DFT results

## PbGaSbO4 [P42/m]
r²SCAN results
volume: 15.2 Å³ per atom

## Bi13Se2 [P-3m1]
r2SCAN+rVV10 results
volume: 33.8 Å³ per atom

## KTlLa4O4Te3 [P4/mmm]
r²SCAN results
volume: 25.0 Å³ per atom

## Nd2O3 [Ia-3]
HSE results
volume: 17.2 Å³ per atom
experiment: volume 16.97 Å³/atom (diffraction)

## AlN2V [P63/mmc]
r²SCAN results
volume: 8.3 Å³ per atom

## Cs2GeTe3 [C2/m]
r2SCAN+rVV10 results
volume: 44.0 Å³ per atom

## KLaF4 (potassium lanthanum fluoride) [P-6]
GGA-PBEsol results
volume: 15.2 Å³ per atom

## CaO7Te2 [P212121]
r²SCAN results
volume: 14.0 Å³ per atom